Calculated properties

Q: What does DFT-LDA give for SnGe₃Se₂Te₂ (space group Pm) (-1.5% equibiaxial strain in (001)) (remark: doubtful: the gap is so narrow that the bands may be crossed or inverted)?
A: The computed band gap is 0.07 eV.

Task: estimate the HSE result for ordered PbS₀.₄Se₀.₆ (space group C2/m).
Answer: computed band gap 0.87 eV

Q: What does GGA-PBEsol give for CuMn₂BiSe₄ (space group Cm) (uniaxial [010] strain of +2%)?
A: The computed band gap is 0.34 eV.

Measurements on ZnSe (P63mc) find a band gap of 2.8 eV (wurtzite, 300 K, direct).
Q: What does DFT-LDA give for wurtzite ZnSe (space group P63mc)?
A: The computed band gap is 1.26 eV.

Task: estimate the HSE result for cubic pyrochlore lead pyrotantalate (under 12 GPa pressure).
Answer: computed band gap 2.38 eV

Experimentally, GaN (P63mc) has a band gap of 3.4 eV (wurtzite, optical).
Task: estimate the GW (G0W0@PBE) result for α-gallium(III) nitride.
Answer: computed band gap 3.13 eV

Q: What does HSE give for Ga₄B₃P₇ (space group Cm)?
A: The computed band gap is 1.38 eV.

Experimentally, ScI3O9 (P63) has a band gap of 4.52 eV (UV-vis-NIR optical absorption edge).
Q: What does DFT-LDA give for ScI₃O₉ (space group P6₃)?
A: The computed band gap is 2.16 eV.

Task: estimate the GFN1-xTB (tight binding) result for an atomically thin sheet of ordered Zr₀.₅Ti₀.₅Se₂ (in-plane strain: +0.8%, biaxial).
Answer: computed band gap 0.00 eV

Task: estimate the HSE06@PBE result for InGa₂AlP₄ (space group Cm) (+2% equibiaxial strain in (010)).
Answer: computed band gap 1.84 eV

Q: What does GGA-PBEsol give for chromium ferrite (space group C2/c) (fixed Mn₂CrO₄ cell)?
A: The computed band gap is 0.00 eV.

In experiments on LiNbO3 (trigonal, R3c), the band gap is 4.0 eV.
Task: estimate the r²SCAN result for ilmenite-type LN (space group R3̄).
Answer: computed band gap 4.40 eV

Task: estimate the revPBE result for PbCdTe₂ (space group I4/mcm) (under 4.5 GPa pressure).
Answer: computed band gap 0.33 eV

Task: estimate the LAK result for HfWN2 (space group P-6m2) (at 7.5 GPa).
Answer: computed band gap 0.00 eV

Experimentally, AlP (F-43m) has a band gap of 2.45 eV (300 K, indirect absorption edge).
Task: estimate the r²SCAN result for zinc-blende AlP (space group F-43m).
Answer: computed band gap 1.90 eV

Q: What does GGA-PBE give for MgCd₂HgSe₄ (space group Amm2)?
A: The computed band gap is 0.32 eV.

Task: estimate the GGA-PBE result for ScTaNb₂Mn₂ (space group Imm2) (-3% biaxial (001) strain at constant perpendicular cell length).
Answer: computed band gap 0.00 eV

In the lab, KInSe2 (C2/c) shows a band gap of 2.71 eV (film, UV/visible spectroscopy).
Task: estimate the B3PW91 result for KInSe₂ (space group P4̄m2).
Answer: computed band gap 2.03 eV

Task: estimate the AM05 result for FePtNi₂ (space group Pmmm) (+2.4% biaxial (001) strain at constant perpendicular cell length).
Answer: computed band gap 0.00 eV

Task: estimate the revTPSS result for CdVO₃ (space group Cmmm).
Answer: computed band gap 0.37 eV

Task: estimate the HSE06@PBE result for an atomically thin sheet of ordered Hf₀.₅Zr₀.₅Se₂ (in-plane strain: +3%, biaxial).
Answer: computed band gap 1.70 eV

Task: estimate the GGA-PBE result for GeSi3O8 (space group C2) (+2.4% biaxial strain in the (001) plane, other dimensions held).
Answer: computed band gap 4.96 eV

Task: estimate the HSE06@PBE result for Zn₂GeSiN₄ (space group Pc).
Answer: computed band gap 4.11 eV

Task: estimate the GGA-PBEsol result for HfGeSi₂O₈ (space group P3m1).
Answer: computed band gap 4.15 eV